Rb$_{4}$TlLa$_{3}$O$_{8}$ (rubidium thallium lanthanum oxide) [R$\bar{3}$m, No. 166]; HSE06 hybrid DFT; calculated band gap 2.49 eV
K$_{6}$HgO$_{2}$ (potassium mercury oxide) [P$\bar{3}$1m, No. 162]; HSE06 hybrid DFT; calculated band gap 0.00 eV
Ru-Pd-Pt compound RuPdPt$_{2}$ [R$\bar{3}$m, No. 166]; HSE06 hybrid DFT; calculated band gap 0.00 eV
ZnGeAsP [R3m, No. 160]; HSE06 hybrid DFT; calculated band gap 0.00 eV
CsAgPtBr$_{6}$ (cesium silver platinum bromide) [P312, No. 149]; HSE06 hybrid DFT; calculated band gap 2.14 eV
RbLiSbCl6 [P312]; HSE06 hybrid DFT; calculated band gap 0.89 eV
MnV$_{3}$Se$_{8}$ (manganese vanadium selenide) [P6$_{3}$mc, No. 186]; r2SCAN meta-GGA; calculated band gap 0.00 eV
Mn24Al5 [I-43m]; r2SCAN meta-GGA; calculated band gap 0.00 eV
C16H9BCl4F2N2O [P-1]; r2SCAN+rVV10; calculated band gap 1.61 eV
Li2BaTiSe4 [I-42m]; HSE06 hybrid DFT; calculated band gap 2.52 eV
Rb2TiCl4F2 [C2/m]; HSE06 hybrid DFT; calculated band gap 3.50 eV
LaCe$_{2}$MoN$_{5}$ (lanthanum cerium molybdenum nitride) [I4/mcm, No. 140]; HSE06 hybrid DFT; calculated band gap 0.95 eV
NiAs-type BaO [P63/mmc]; GW (G₀W₀@r2SCAN); calculated band gap 4.13 eV; vs expt.: BaO (phase not stated): band gap 3.98 eV (2 K, direct, at X)
Ca-Mg-Zn compound CaMg$_{3}$Zn$_{4}$ [Pmma, No. 51]; r2SCAN meta-GGA; calculated band gap 0.00 eV
PbEuTeO$_{6}$ [P312, No. 149]; HSE06 hybrid DFT; calculated band gap 0.00 eV
SrCeScO$_{4}$ (strontium cerium scandium oxide) [Cmc2$_{1}$, No. 36]; HSE06 hybrid DFT; calculated band gap 3.93 eV
PbPu(BO$_{3}$)$_{2}$ [R$\bar{3}$, No. 148]; r2SCAN meta-GGA; calculated band gap 1.21 eV
KNa$_{4}$GeAs$_{3}$ [Pnma, No. 62]; r2SCAN+rVV10; calculated band gap 0.80 eV
BiInS (bismuth indium sulfide) [Pnma, No. 62]; HSE06 hybrid DFT; calculated band gap 1.02 eV
CsSr2Nb3O10 [P4/mmm]; HSE06 hybrid DFT; calculated band gap 2.89 eV
CoPdCu [P4/nmm]; HSE06 hybrid DFT; calculated band gap 0.00 eV
BaS$_{3}$ (barium sulfide) [Aea2, No. 41]; HSE06 hybrid DFT; calculated band gap 2.11 eV; vs expt.: BaS3 (P-421m): band gap 2.51 eV (nanostructure, diffuse reflectance)
YZrSi$_{2}$ (yttrium zirconium silicide) [Pmc2$_{1}$, No. 26]; r2SCAN meta-GGA; calculated band gap 0.00 eV
La-Sc-Ga compound La$_{2}$ScGa [P2$_{1}$/m, No. 11]; r2SCAN meta-GGA; calculated band gap 0.00 eV